NiIrGe in P4/nmm
functional: GGA-PBE
computed band gap: 0.00 eV

ordered CdS0.25Se0.75 in Pmmm
functional: optB86b-vdW
computed band gap: 0.00 eV

Al5Ga3Te4Se4, two-dimensional structure, in-plane ε_xx = ε_yy = -0.8%
functional: GGA-PBEsol
computed band gap: 1.14 eV

ScGeBiS4, sheet
functional: LDA
computed band gap: 1.16 eV

LiSiNO in Pca21, -2.4% [010] uniaxial strain
functional: PBE+D3
computed band gap: 5.42 eV

Cs2AgInCl6 in Fm-3m, on the lattice of Cs2AgInBr6
functional: r²SCAN
computed band gap: 1.94 eV

Pt4Pd in C2/m, biaxially strained by +1% in the (001) plane
functional: r²SCAN
computed band gap: 0.00 eV

V2HfCN2 in I4/mmm
functional: GGA-PBEsol
computed band gap: 0.00 eV

scandium antimonide (ScSb) in Fm-3m, at the lattice parameters of ScSe
functional: LDA
computed band gap: 0.00 eV

β-Si3N4 in P63/m
functional: HSE
computed band gap: 5.78 eV
observed: Si3N4 (amorphous): band gap 5.0 eV (298 K)

Mo4S7Se in Pm
functional: HSE06@PBE
computed band gap: 1.22 eV

ordered Al0.75Ga0.25N in P3m1, under an applied pressure of 3 GPa
functional: HSE06@PBE
computed band gap: 4.59 eV
observed: Al0.75Ga0.25N (alloy, wurtzite, P63mc): band gap 5.25 eV (film, 300 K, deep-UV photoluminescence)

InAlGa2O6 in Cm, +2.4% [100] uniaxial strain
functional: GGA-PBEsol
computed band gap: 2.05 eV

ordered AlSb0.75P0.25 in P-43m
functional: HSE06@PBE
computed band gap: 1.45 eV

WTi2VO8 in Pm
functional: HSE
computed band gap: 0.00 eV

lead metasilicate (PbSiO3) in Pm-3m, at the lattice parameters of PbGeO3
functional: MS2
computed band gap: 0.75 eV

CsAlSiO4 in Pna21, +1.2% shear strain between [010] and [001]
functional: HSE
computed band gap: 6.44 eV

ordered Zr0.75Hf0.25Se2 in P-4m2
functional: GGA-PBE
computed band gap: 0.35 eV

ScSn3Si4 in Pm-3m, biaxially strained by -1.5% in the (001) plane
functional: PW91
computed band gap: 0.00 eV

VWSe4, two-dimensional structure, at the lattice parameters of NbWSe4
functional: r2SCAN+rVV10
computed band gap: 0.00 eV

rutile TiO2 in P42/mnm, -0.75% biaxial strain in the (001) plane
functional: r²SCAN
computed band gap: 2.22 eV
observed: unstrained TiO2 (rutile, P42/mnm): band gap 3.03 eV

YSc2InN4 in I-4m2
functional: HSEsol
computed band gap: 1.73 eV

Ba3SrTa2O9 in P-3m1, -2% biaxial strain in the (11-20) plane
functional: HSE06@PBE
computed band gap: 5.11 eV

Sr2TiSnO6 in I4/m
functional: vdW-DF-C09
computed band gap: 2.88 eV

As2Se3 in C2/m
functional: HSE06@PBE
computed band gap: 0.87 eV
observed: As2Se3 (phase not stated): optical gap 1.78 eV (single crystal, 298 K, photon energy where absorption coefficient is 100 cm-1)

Zn8S2Se3Te3 in Pmm2
functional: GGA-PBE
computed band gap: 0.00 eV

B1 sodium bromide, biaxially strained by +3% in the (001) plane
functional: PW91
computed band gap: 3.97 eV
observed: unstrained NaBr (rock-salt, Fm-3m): band gap 7.5 eV (approximate)

Li2CdSiO4 in C2221, +1.5% [001] uniaxial strain
functional: HSE06@PBE
computed band gap: 4.42 eV

ordered CsCl0.6Br0.4 in Cmmm
functional: PBE0@PBE
computed band gap: 6.84 eV

TiGe in F-43m
functional: LDA
remark: doubtful: the gap is so narrow that the bands may be crossed or inverted
computed band gap: 0.08 eV

yttrium tantalate (YTaO4) in Pmma
functional: GGA-PBEsol
computed band gap: 0.98 eV
observed: YTaO4 (phase not stated): optical gap 5.2 eV (luminescence excitation spectrum)

RuFe3Si4 in R3, biaxially strained by -1% in the (0001) plane
functional: GW (G0W0 from PBE)
remark: doubtful: the gap is so narrow that the bands may be crossed or inverted
computed band gap: 0.12 eV